Calculated properties

PBE predicts that Zr₂LaNaO₆ (Pmma) (ε_biax = +3.6% in the (010) plane, all other strains zero) has a strain-induced change in total energy of 35.32 meV atom⁻¹ and a ⟨σ∥⟩ (tension positive) of 10.55 GPa.

rev-vdW-DF2+U gives V₃TiO₈ (Cmmm) a net magnetic moment μ of 0.25 μ_B/atom.

PBEsol predicts that IrNi7Ge2Si6 (Pm) has a D(E) averaged from about 0.4 eV below to about 0.4 eV above EF of 0.300 states/eV per atom.

PET-OMat-S (machine-learned potential) gives Ni₃MoGe₂Si₂ (Pm) an E_f of -0.22 eV per atom.

LDA predicts that SrBaSi₄ (P2/m) ((010) in-plane biaxial strain of +1.5%) has a cell volume per atom of 23.8 A^3/atom.

PBEsol gives ZnCdSSe (R3m) a direction-averaged hole mass mh (harmonic mean) of 0.239 m_0.

PBE+D3(BJ) gives WMoS₂Te₂ (P-6m2) ((0001) in-plane biaxial strain of -0.75%) an a of 3.283 Å, a cell parameter along the c axis of 13.01 Å, a D_calc of 8.191 g/cc, a mean nearest-neighbor separation of 2.562 Å, a shortest Te–neighbor distance in the first coordination shell of 2.687 Å and a largest Te–ligand distance in the first coordination shell of 2.687 Å.

PBEsol predicts that orthorhombic niobyl phosphate (Pnma) (uniaxially strained by +2% along [100], zero transverse strain) (remark: doubtful) has a direction-averaged hole mass mh (harmonic mean) of 1.984 m_0.

r2SCAN predicts that a sheet of triniobium octabromide (Nb₃Br₈) has an E_vac − EF of 4.35 eV.

LDA gives AlB₃As₄ (Imm2) (at p = 1.5 GPa) a D(E) averaged from about 0.4 eV below to about 0.4 eV above EF of 0.155 states/eV per atom.

HSE06@PBE predicts that MgO (Fm-3m) (+0.8% biaxial strain in the (111) plane) has a computed Eg^dir of 6.058 eV. As measured, unstrained MgO (Fm-3m) has a band gap of 7.8 eV.

r2SCAN gives Co₂RhIr (P2/m) (remark: doubtful) a ⟨vF⟩ of 3.386 10⁵ m/s.

optB88-vdW gives PtZrSi (F-43m) a Poisson's ratio (Voigt–Reuss–Hill average) of 0.328, a polycrystalline longitudinal sound velocity of 5.095 km s⁻¹, a transverse wave speed cT in a polycrystalline solid of 2.577 km s⁻¹ and a θD from elastic constants of 320.8 K.

PBEsol predicts that MnCrLa₂S₆ (Fm-3m) has an E_f of -1.27 eV per atom.

MACE-MPA-0 (machine-learned potential) predicts that Ga2Al4PAs5 (P3m1) has an E_f of -0.46 eV per atom.

PBEsol gives W₃CsCl₉ (P-3) ((0001) in-plane biaxial strain of +0.8%) (remark: doubtful: the average over energy may be far from the value at the Fermi level itself, and can even change the other way) a D(E) averaged from about 0.4 eV below to about 0.4 eV above EF of 0.413 states/eV per atom.